{"formula": "SnMoS4", "sg": "Pmmn, orthorhombic", "case": "As on the S site (AsS) (next to 2 Mo and 1 Sn), 1 in 16", "xc": "PBE+D3(BJ)", "lattice constant a [Å]": 3.385, "lattice constant b [Å]": 11.33, "lattice constant c [Å]": 6.371, "mean distance from the doped site to its 3 nearest neighbours [Å]": 2.574, "change in volume per atom [%]": 2.033}
{"formula": "CuInS2", "sg": "P6_3/mmc, hexagonal", "case": "Ge on the In site (GeIn), 1 in 8", "xc": "PBEsol", "lattice constant a [Å]": 3.839, "lattice constant c [Å]": 13.91, "mean distance from the doped site to its 6 nearest neighbours [Å]": 2.557, "change in volume per atom [%]": -1.139}
{"formula": "TiTaSi4", "sg": "C2/m, monoclinic", "xc": "PBE", "lattice constant a [Å]": 13.79, "lattice constant b [Å]": 3.558, "lattice constant c [Å]": 7.196, "density [g/cm³]": 6.415, "mean distance to the nearest neighbour [Å]": 2.509, "β of the conventional cell [°]": 90.07}
{"formula": "rock-salt PbTe", "case": "P on the Te site (PTe), 1 in 16", "xc": "r2SCAN", "lattice constant a [Å]": 6.501, "mean distance from the doped site to its 6 nearest neighbours [Å]": 3.016, "change in volume per atom [%]": -1.575}
{"formula": "TaPbSe2", "sg": "P-6m2, hexagonal", "xc": "PBEsol", "lattice constant a [Å]": 3.420, "lattice constant c [Å]": 9.345, "density [g/cm³]": 9.581, "mean distance to the nearest neighbour [Å]": 2.687, "shortest distance between two atoms [Å]": 2.578, "experiment": "a = 3.44, c = 9.35 Å (diffraction)"}
{"formula": "Hf2ZrS5Se", "sg": "P3m1", "xc": "r2SCAN+D3(BJ)", "lattice constant a [Å]": 3.657, "lattice constant c [Å]": 17.74}
{"formula": "ZrSe2", "case": "two-dimensional (2D) nanosheet", "xc": "PBEsol", "lattice constant a [Å]": 3.740, "mean distance to the nearest neighbour [Å]": 2.674, "height between the outermost atoms [Å]": 3.155, "mean distance from Se to its 3 nearest neighbours [Å]": 2.674}
{"formula": "Heusler LuCu2In", "sg": "Fm-3m", "case": "Ag substituting for Cu, 25% Ag", "xc": "PBE", "lattice constant a [Å]": 6.674, "mean distance from the doped site to its 8 nearest neighbours [Å]": 2.925, "change in volume per atom [%]": 4.693}
{"formula": "Sn2PtS2Se4", "sg": "Cm, monoclinic", "xc": "PBE+D3(BJ)", "lattice constant a [Å]": 12.99, "lattice constant b [Å]": 3.757, "lattice constant c [Å]": 8.563, "density [g/cm³]": 6.580, "mean distance to the nearest neighbour [Å]": 2.550, "β of the conventional cell [°]": 101.1}
{"formula": "KNa4Ba", "sg": "P-6m2, hexagonal", "xc": "PBEsol", "lattice constant a [Å]": 7.196, "lattice constant c [Å]": 12.02}
{"formula": "Hf3InN4", "sg": "Pm-3m, cubic", "xc": "PBE", "lattice constant a [Å]": 4.609}
{"formula": "Ni5Li4Ga", "sg": "P4/m, tetragonal", "xc": "PBE", "lattice constant a [Å]": 6.199, "lattice constant c [Å]": 2.958, "density [g/cm³]": 5.710, "mean distance to the nearest neighbour [Å]": 2.444, "shortest distance between two atoms [Å]": 2.438}